BaCa2Sb2 (P-3m1) / r2SCAN+rVV10 (remark: without LO-TO splitting) / highest Γ-point phonon frequency: 189 cm-1
VP2O7 (P21, monoclinic) / r2SCAN+U (remark: without LO-TO splitting) / highest Γ-point phonon frequency: 1256 cm-1
SrSn4Te5 (Immm, orthorhombic) / r2SCAN+rVV10 (remark: has imaginary modes; without LO-TO splitting) / highest Γ-point phonon frequency: 167 cm-1
LiZnPSe4 (I-4, tetragonal) / r2SCAN+rVV10 (remark: without LO-TO splitting) / highest Γ-point phonon frequency: 433 cm-1
Bi6SeO12 (R-3, rhombohedral) / DFT (r2SCAN) (remark: without LO-TO splitting) / highest Γ-point phonon frequency: 667 cm-1
Y2Ag3ScTe6 (C2/m, monoclinic) / r2SCAN+rVV10 (remark: has imaginary modes; without LO-TO splitting) / highest Γ-point phonon frequency: 206 cm-1
paralaurionite (Pb(OH)Cl) / r2SCAN+rVV10 (remark: without LO-TO splitting) / highest Γ-point phonon frequency: 3721 cm-1 [measured: Pb(OH)Cl (Pnma): highest zone-centre phonon = 3506 cm⁻¹ (Raman microscopy)]
ZnO (P3m1, trigonal) / DFT (r2SCAN) (remark: without LO-TO splitting) / highest Γ-point phonon frequency: 560 cm-1 [measured: ZnO (P63mc): highest zone-centre phonon = 551.7 cm⁻¹ (single crystal, 10 K, inelastic neutron scattering)]
melilite-type Er2Be2GeO7 / DFT (r2SCAN) (remark: without LO-TO splitting) / highest Γ-point phonon frequency: 993 cm-1
Al4GeO8 (C2/m, monoclinic) / DFT (r2SCAN) (remark: without LO-TO splitting) / highest Γ-point phonon frequency: 910 cm-1
Sc2Se2S (C2/m, monoclinic) / DFT (r2SCAN) (remark: without LO-TO splitting) / highest Γ-point phonon frequency: 323 cm-1
Sr7Ir4O19 (P-1, triclinic) / DFT (r2SCAN) (remark: without LO-TO splitting) / highest Γ-point phonon frequency: 761 cm-1
TiSi2O6 (C2/c, monoclinic) / DFT (r2SCAN) (remark: without LO-TO splitting) / highest Γ-point phonon frequency: 1133 cm-1
In(TeO3)F (P21/c, monoclinic) / r2SCAN+rVV10 (remark: without LO-TO splitting) / highest Γ-point phonon frequency: 720 cm-1
Cu3Ti2Ta2O12 (C2/m) / DFT (r2SCAN) (remark: has imaginary modes; without LO-TO splitting) / highest Γ-point phonon frequency: 840 cm-1
InAl3As4 (P-43m) / DFT (r2SCAN) (remark: without LO-TO splitting) / highest Γ-point phonon frequency: 368 cm-1
CaNi(SeO4)2 (R-3, rhombohedral) / r2SCAN+U (remark: has imaginary modes; without LO-TO splitting) / highest Γ-point phonon frequency: 898 cm-1
NaNiIO6 (P312, trigonal) / DFT (r2SCAN) (remark: without LO-TO splitting) / highest Γ-point phonon frequency: 715 cm-1
TbPtSb (F-43m, cubic) / DFT (r2SCAN) (remark: without LO-TO splitting) / highest Γ-point phonon frequency: 153 cm-1
Ca2PN3 (Cmce, orthorhombic) / DFT (r2SCAN) (remark: without LO-TO splitting) / highest Γ-point phonon frequency: 1106 cm-1
Na5V3F14 (Cccm) / r2SCAN+U (remark: has imaginary modes; without LO-TO splitting) / highest Γ-point phonon frequency: 623 cm-1
MoSeCl3 (C2/c, monoclinic) / r2SCAN+U+rVV10 (remark: without LO-TO splitting) / highest Γ-point phonon frequency: 357 cm-1
Ag3In(PO4)2 (C2/m) / DFT (r2SCAN) (remark: has imaginary modes; without LO-TO splitting) / highest Γ-point phonon frequency: 1087 cm-1
Na2CdSnS4 (I-4, tetragonal) / r2SCAN+rVV10 (remark: without LO-TO splitting) / highest Γ-point phonon frequency: 356 cm-1